Within rVV10, TiSnTaSe6 (space group P3m1) (+1% biaxial strain in the (10-10) plane) is found to have an atomic volume of 24.6 A^3/atom.
Within r²SCAN, Mo2PtCo (space group Pmm2, no. 25) is found to have a N(E) within ~0.2 eV of EF of 0.589 states/eV per atom and an average Fermi velocity of 4.744 10⁵ m/s.
Ta2VMo3 (space group P4/mmm, no. 123) was studied in r2SCAN-L, where its N(E) within ~0.2 eV of EF equals 0.762 states/eV per atom.
Within HSE06, HfTa3CN3 (space group Pm-3m) is found to have a calculated band gap of 0.00 eV.
Within rVV10, Na2Ga2S3Se (space group R3m, no. 160) is found to have a N(E) within ~0.2 eV of EF of 0.771 states/eV per atom.
TaVCrRu (space group P4mm, no. 99) was studied in HSE06, where its calculated band gap equals 0.00 eV.
Within r²SCAN, Ti2NiAu (space group P4mm, no. 99) (remark: without LO-TO splitting) is found to have a maximum zone-center phonon frequency (no LO-TO splitting) of 300 cm-1.
Within r2SCAN+D3(BJ), Sr3Ga3Ge2SbO14 (space group P321, no. 150) is found to have a directionally averaged hole effective mass (harmonic mean) of 5.235 m₀.
Mg2GaAl2 (space group P2/m, no. 10) was studied in r²SCAN, where its heat of formation equals -0.01 eV atom⁻¹.
LaYO3 (space group P-6m2, no. 187) was studied in vdW-DF3-opt2, where its atomic volume equals 20.5 A^3/atom.
Within G0W0+BSE, LaYCN2O2 (space group P3m1, no. 156) (at 5 GPa) (remark: doubtful) is found to have a lowest direct exciton binding energy of 0.785 eV and a real part of the complex refractive index at 589 nm with excitonic effects of 2.109.
Within r²SCAN, InAlB2Sb2P2 (space group Pmm2) is found to have a N(E) within ~0.4 eV of EF of 0.312 states/eV per atom and a frequency of the highest optical mode at Γ in the computed cell of 702.6 cm-1.
Fe6PbSi (space group P4/mmm) was studied in SOGGA11, where its N(E) within ~0.2 eV of EF equals 0.941 states/eV per atom, its spin polarization P close to the Fermi level equals -38.43 % and its highest spin magnetic moment among all atomic sites equals 2.647 Bohr magnetons.
CoPd2Al3 (space group P-3m1, no. 164) was studied in LDA (VWN) (remark: doubtful: it includes the strain energy of another functional's geometry), where its mixing energy relative to PdAl and CoAl in the Pm-3m structure equals 69.17 meV atom⁻¹.
LaCuSb (space group P63/mmc, no. 194) was studied in PBEsol, where its lowest zone-center optical phonon frequency (negative if imaginary) equals 48.39 cm-1, its phonon-limited basal-plane resistivity at room temperature equals 74.90 micro-ohm cm, its c-axis ρe-ph at room temperature equals 119.5 micro-ohm cm, its e-ph coupling constant equals 0.712 and its 300 K electron mean free path equals 2.065 nm.
Within HSE06, YHf2N3 (space group I4/mmm, no. 139) is found to have an elastic modulus C33 of 539.3 GPa, an elastic modulus C44 of 162.8 GPa, a Poisson's ratio (Voigt–Reuss–Hill average) of 0.205, a longitudinal sound velocity vl (polycrystalline) of 6.623 km/s, a speed of sound (shear waves, polycrystal) of 4.034 km/s and a θD from elastic constants of 573.4 K.
Within PBEsol+DMFT, Fe3Ir (space group Pm-3n, no. 223) is found to have a largest screened d-shell local moment in the paramagnetic phase of 2.123 Bohr magnetons and a maximum equal-time d-shell moment of 2.549 Bohr magnetons.
Within MS2, ScNiAl2 (space group Cmcm, no. 63) is found to have a N(E) within ~0.2 eV of EF of 0.408 states/eV per atom.
Within r²SCAN, Li5CuO4 (space group C2/m, no. 12) (-1% biaxial strain in the (100) plane) is found to have a calculated band gap of 1.42 eV.
In2Ga3N5 (space group Imm2, no. 44) was studied in LAK, where its calculated lowest direct band-gap energy E_dir equals 1.173 eV. Experimentally, In2Ga3N5 (alloy, P63mc) has a band gap of 2.05 eV (film, optical transmission).
Sr2CdS3 (space group Immm, no. 71) was studied in evGW0@r2SCAN, where its calculated band gap equals 3.48 eV.
Ca4Ru3IrGa2Si2 (space group Fmm2, no. 42) was studied in PBEsol, where its atomic volume equals 20.2 A^3/atom.
AlBAs2 (space group P-4m2, no. 115) (-0.75% biaxial strain in the (001) plane) was studied in PBEsol, where its calculated lowest direct band-gap energy E_dir equals 0.419 eV.
Within r²SCAN, cubic VFeSb is found to have a calculated lowest direct band-gap energy E_dir of 1.268 eV.